DFT results

When wurtzite magnesium selenide in P63mc, hexagonal (+1.2% biaxial strain in the (11-20) plane) is calculated with PBEsol (remark: without LO-TO splitting), the highest Γ-point phonon frequency is 287 cm-1.
When tetragonal AuPt2Zn in I-4m2, tetragonal (-3% biaxial strain in the (001) plane) is calculated with r2SCAN, the strain along the (001) plane normal is 4.686 %.
We ran PBEsol on orthorhombic CsRbLi2I4 in Imm2, orthorhombic and found that its heat of formation is -1.52 eV atom⁻¹.
We ran WC on tetragonal Na2Mg2PSb in P4mm, tetragonal and found that its m_h* (harmonic average over directions) is 0.467 mₑ.
We ran LDA on TiSiC2 in P63mc (remark: doubtful: it includes the strain energy of another functional's geometry) and found that its heat of formation is -0.08 eV atom⁻¹.
When Na2KPO4 in I-42m is calculated with r2SCAN0+SOC, the calculated band-gap energy is 7.26 eV.
We ran SevenNet-0 (machine-learned potential) on monoclinic Sc2ZrPdPt2 in C2/c, monoclinic (+2% biaxial strain in the (001) plane) and found that its lowest ω_opt(Γ) (< 0 if imaginary) is -46.20 cm-1.
We ran HSE06 on delafossite silver aluminate in R-3m, rhombohedral (+2.4% biaxial strain in the (10-10) plane) and found that its calculated smallest direct gap is 4.011 eV, its total energy per atom referenced to zero strain is 15.92 meV atom⁻¹ and its average in-plane normal stress (+ tensile, − compressive) is 9.142 GPa.
When GaAl2N3 (alloy, P63mc) is measured, the band gap is 4.87 eV (film, optical transmittance and reflectance). We ran PBEsol on hexagonal GaAl2N3 in P63mc, hexagonal (at 16 GPa) and found that its calculated band-gap energy is 3.68 eV.
We ran HSE06 on monoclinic AuAsO4 in C2/c, monoclinic and found that its calculated smallest direct gap is 3.758 eV.
When orthorhombic GaAlSb2 in Pmn21, orthorhombic is calculated with PBEsol, the longitudinal wave speed c_L in a polycrystal is 4.343 km/s, the polycrystalline shear wave velocity is 2.462 km/s and the elastic Debye temperature θ_D is 265.8 K.
We ran HSE06 on A15 V3Ge (-0.5% uniaxial strain along [001]) and found that its density of states within about 0.2 eV of the Fermi energy is 0.833 states/eV per atom, its total energy per atom referenced to zero strain is -1.210 meV atom⁻¹ and its σ (uniaxial, tension positive) is 0.803 GPa.